First-principles data

Formula  Space group  System  expt.  Theory  Remark  Result
dolomite-type MgCdC₂O₆  R3̄, no. 148  -  volume = 10.30 Å³/atom (diffraction)  PBE  -  average volume per atom 11 Å^3/atom
Sb₂Te₃ (antimony(III) telluride)  R3̄m, no. 166  ε_biax = -4.5% in the (0001) plane, all other strains zero  -  LDA  -  energy relative to the unstrained structure 46.24 meV per atom; average in-plane stress (tensile positive) -5.674 GPa
cubic aluminum phosphide  -  under biaxial strain of +2.25% in the (001) plane  unstrained AlP (cubic, F-43m): smallest direct gap = 3.6 eV (4.2 K, at Γ point)  GW (G₀W₀@PBEsol)  -  calculated smallest valence-to-conduction band gap at the same k-point 3.620 eV
Sm₈NiZn₃  P6₃mc, no. 186  -  -  PBE  -  enthalpy of formation -0.2 eV/atom
Heusler AuAgZn₂  -  under biaxial strain of +2.4% in the (001) plane  -  PBE  -  density of states within about 0.2 eV of the Fermi energy 0.237 states/eV per atom; average Fermi velocity 14.20 10⁵ m/s; average in-plane stress (tensile positive) 1.146 GPa
AsB₃O₆  C2, no. 5  -  -  PBEsol  without LO-TO splitting  highest-frequency Γ mode without LO–TO splitting 1468 cm-1
perovskite-type YRh3B  Pm-3m  +4.5% biaxial strain in the (110) plane, other dimensions held  -  r2SCAN  -  average nearest-neighbour interatomic distance 2.310 Å; minimum distance from B to its nearest neighbors 2.137 Å; distance from B to its farthest first-shell neighbor 2.183 Å
NaLaHf₂O₆  Amm2, no. 38  -  -  PBEsol  -  electron effective mass m* 0.75 mₑ
Al8C3Si3  C2/m  -  -  PW91  doubtful: it includes the strain energy of another functional's geometry  enthalpy of formation 0.2 eV/atom
CuAlC2O6  R-3  -0.75% biaxial strain in the (0001) plane  -  r2SCAN  -  average volume per atom 9 Å^3/atom
SiO₂ (silica)  P2₁3, no. 198  under uniaxial strain of +2.4% in the [110] direction  -  PET-OMat-S+D3(BJ) (machine-learned potential)  doubtful  energy relative to the unstrained structure -4.245 meV per atom; longitudinal stress in uniaxial tension (+) or compression (−) 1.828 GPa
TlSe-type TlInS2  I4/mcm  +1.5% shear strain between [001] and [100]  unstrained TlInS2 (layered, C2/c): smallest direct gap = 2.58 eV (10 K, absorption and reflection spectroscopy)  GW (G₀W₀@PBEsol)  -  calculated smallest valence-to-conduction band gap at the same k-point 1.633 eV
chalcopyrite CuGaTe2  I-42d  +0.8% biaxial strain in the (001) plane  -  PET-OMAD-S (machine-learned potential)  -  energy relative to the unstrained structure 0.657 meV per atom; average in-plane stress (tensile positive) 0.485 GPa
CoPdSi₂  P2₁, no. 4  under biaxial strain of -1.5% in the (001) plane  -  PBEsol  -  density of states within about 0.2 eV of the Fermi energy 0.410 states/eV per atom; energy relative to the unstrained structure 3.766 meV per atom; average in-plane stress (tensile positive) -3.213 GPa
Pb₂BiTaO₆  Pmm2, no. 25  -  -  vdW-DF-cx  doubtful  directional harmonic mean hole mass ⟨1/m_h*⟩⁻¹ 1.323 mₑ
AgIn₄AuSn₄  C2, no. 5  under biaxial strain of +1.6% in the (010) plane  -  PBEsol  doubtful  density of states within about 0.2 eV of the Fermi energy 0.507 states/eV per atom; energy relative to the unstrained structure 2.734 meV per atom